DFT results

NaFeSe2 (space group I-4m2, tetragonal) | LDA (remark: not the ground state; doubtful) | ΔEf: -0.46 eV atom⁻¹
TiV2MoO6 (space group R3, rhombohedral), +2.4% biaxial (11-20) strain at constant perpendicular cell length | r2SCAN+rVV10 (remark: doubtful) | maximum site-projected spin moment: 1.808 μB
SrRhO6I (space group P312) | PBEsol | K0: 102 GPa
PtPd3 (space group Cmmm, orthorhombic) | HSE06 (remark: doubtful: it includes the strain energy of another functional's geometry) | total energy with respect to the Pm-3m structure: -0.08 meV atom⁻¹
TaMoAu (space group Cmmm, orthorhombic) | PBEsol | average volume per atom: 16.4 Å^3/atom
Bi2S2Te (space group C2/m, monoclinic), +0.75% strain applied along the [100] axis | HSE06+D3(BJ) | computed E_gap: 1.62 eV
LaScSi (space group P4/nmm, tetragonal) | r2SCAN | DOS within ~0.2 eV of EF: 1.442 states/eV per atom | direction-averaged Drude plasma frequency: 2.508 eV | Drude ħω_p (ab-plane component): 2.080 eV | Drude plasma energy ħω_p along the c axis: 3.196 eV | mean ρ0 × λ over crystal directions: 16.85 10⁻¹⁶ Ω m² | ρ0λ within the basal plane: 18.68 10⁻¹⁶ Ω m²
YTi2N3 (space group I4/mmm, tetragonal) | HSE06 (remark: without LO-TO splitting) | highest-frequency Γ mode without LO–TO splitting: 610 1/cm
TiRe3S5Te3 (space group P3m1, trigonal) | HSEsol+SOC | computed E_gap: 0.00 eV
NbNi (space group P4/nmm) | HSE06 | lowest optical phonon frequency at Γ (imaginary shown as negative): 168.4 1/cm
4H-Ag, +1.2% strain applied along the [11-20] axis | HSE06 | average volume per atom: 17.8 Å^3/atom; vs measured: unstrained Ag (P63/mmc): volume = 18.04 Å³/atom (diffraction)
ordered AlAs0.4Sb0.6 (space group R3m, rhombohedral) | AM05 | computed E_gap: 0.43 eV
BaNiPF (space group P4/nmm, tetragonal) | r2SCAN | DOS within ~0.2 eV of EF: 0.377 states/eV per atom
AuInPd2 (space group P4/mmm, tetragonal) | rSCAN | computed E_gap: 0.00 eV
Ca6Se3O2 (space group C2/m, monoclinic), (001) plane strained biaxially by +1% | r2SCAN | strain energy per atom: 1.662 meV atom⁻¹ | average in-plane stress (tensile positive): 1.162 GPa
TaTiW (space group Imma, orthorhombic) | PBEsol (remark: without LO-TO splitting) | highest-frequency Γ mode without LO–TO splitting: 402 1/cm
ordered Na2AuP0.5Sb0.5 (space group Amm2, orthorhombic) | LDA (VWN) | computed E_gap: 0.19 eV
ordered Rb0.5K0.5NaSe0.75S0.25 (space group I4mm, tetragonal) | SevenNet-0 (machine-learned potential) | K0: 19 GPa
Ta6AgPd3 (space group Amm2, orthorhombic) | PBEsol | K0: 209 GPa
AlTaO4 (space group Cmmm, orthorhombic), at the lattice parameters of GaTaO4 | r2SCAN | computed E_gap: 2.39 eV
LiF, (110) plane strained biaxially by -0.8% | PBEsol | average volume per atom: 7.9 Å^3/atom; vs measured: unstrained LiF (Fm-3m): volume = 8.17 Å³/atom (diffraction)
YScTi (space group I4mm, tetragonal) | PBEsol (remark: without LO-TO splitting) | highest-frequency Γ mode without LO–TO splitting: 217 1/cm
Y6Ge3Se2S (space group C2/m, monoclinic) | PBEsol | longitudinal wave velocity of the polycrystalline aggregate: 4.888 km s⁻¹ | polycrystalline transverse sound velocity: 2.794 km s⁻¹ | Debye temperature derived from elastic moduli: 322.6 K
BaNiF6 (space group R-3, rhombohedral) | r2SCAN | static dielectric constant κ: 10.4
TaRe2S5Se (space group P3m1, trigonal) | PBEsol | DOS within ~0.2 eV of EF: 0.914 states/eV per atom | maximum site-projected spin moment: 0.000 μB
LaZr2Ir2 (space group I4/mmm, tetragonal) | PET-MAD-S 1.6 (machine-learned potential) | average volume per atom: 22.8 Å^3/atom
ordered Zn0.25Cd0.75S0.25Se0.25Te0.5 (space group Cm, monoclinic) | PBEsol | ΔEf: -0.48 eV atom⁻¹
Ta5W2 (space group R-3m) | PET-OMAD-S (machine-learned potential) (remark: without LO-TO splitting) | highest-frequency Γ mode without LO–TO splitting: 179 1/cm
LiZn2ScSe4 (space group I-42m, tetragonal) | PBEsol | average volume per atom: 23.8 Å^3/atom
MoGeO2 (space group C2/m, monoclinic) | LDA (remark: doubtful) | DOS within ~0.4 eV of EF: 0.408 states/eV per atom
Cd2Sb2O7 (space group C2/m, monoclinic) | Hartree-Fock | average volume per atom: 15.8 Å^3/atom
HfRuCoZn (space group F-43m, cubic), at the lattice parameters of HfRuCoAl | HSEsol | DOS within ~0.2 eV of EF: 0.857 states/eV per atom | spin polarization ratio near the Fermi energy: -76.29 % | maximum site-projected spin moment: 1.343 μB